Simulation summary

Al3NiTi2, (10-10) film, ~9 Å thick, indexed on the ordered crystal's axes, outermost Al replaced by Cu / PBEsol / density of states within about 0.2 eV of the Fermi level: 0.957 states/eV per atom / spin polarisation near the Fermi level: -9.39 % / largest spin moment on one atom: 0.461 μB
Mo2V (Cmcm) / HSE06 / density of states within about 0.4 eV of the Fermi level: 0.477 states/eV per atom
Hf2PdNiSi2 (R3m) / r2SCAN-L / volume: 17.2 Å³/atom
1T-titanium disulphide, substitutional Ce on the Ti site (Ce_Ti), 1-in-9 replacement / MACE-MPA-0+D3(BJ) (machine-learned potential) / substitution energy: -0.27 eV
HfCuZn (P-62m), (10-10) surface, 5.8 Å film / r²SCAN / theoretical band gap: 0.00 eV
orthorhombic perovskite cadmium metastannate / WC / theoretical smallest direct gap: 0.851 eV; vs measured: band gap = 3.0 eV (powder)
TiMoVO6 (P42nm), (100) surface, 4.7 Å film / PBEsol / work function: 4.96 eV
AuTi2V (P4_2/mmc), neutral vanadium on the Ti site, 32-atom supercell / HSE06 / density of states within about 0.4 eV of the Fermi level: 0.714 states/eV per atom